Ag4Br3Cl (Pm-3m) / PBEsol / largest normal-mode wavenumber at the simulation cell's Brillouin-zone center 145.4 1/cm / formation energy referenced to the Fm-3m phases of AgCl and AgBr 4.236 meV atom⁻¹
Sn2SiGe3 (P3m1), Al substituting for Sn (next to 3 Ge and 1 Sn), on 1 of 12 sublattice sites / PET-MAD-S 1.6 (machine-learned potential) / substitution energy E_sub -0.35 eV
InGaAlN3 (Cm), Cd substituting for In (site 2 of 2), on 1 of 6 sublattice sites / PBE / substitution energy E_sub 2.13 eV
brunogeierite (GeFe2O4) / LDA / DOS near EF (about ±0.4 eV) 0.481 states/eV per atom / DOS spin polarization near EF -88.83 % / maximum spin magnetic moment on a single atom 3.513 Bohr magnetons [experimental value: ordered moment 4.05 μB (for Fe, the largest amplitude of a modulated moment, at 1.8 K, by neutron diffraction, on a powder)]
FeCo2NiB2 (Cm) / PBEsol / DOS near EF (about ±0.4 eV) 1.029 states/eV per atom / DOS spin polarization near EF -41.94 % / maximum spin magnetic moment on a single atom 1.862 Bohr magnetons / formation energy referenced to the Fmm2 phases of Fe3NiB2 and Co3NiB2 7.340 meV atom⁻¹
CoCu2(100) (C2/m), t_film = 12.2 Å / PBE (remark: doubtful: it includes the strain energy of another functional's geometry) / surface energy γ 1.80 J/m2
ScBiO2Te (Fmm2), neutral Sc-site vacancy, (110) biaxial strain ε = -2% (indexed on the ordered crystal's axes), 25 atoms per cell / PBEsol / calculated maximum gap around the Fermi energy 1.208 eV / calculated HOMO-LUMO energy gap ΔEHL 0.000 eV
MgZn2O3 (Cm), neutral O interstitial, 36-atom cell / r2SCAN / maximum host-atom displacement 0.770 Å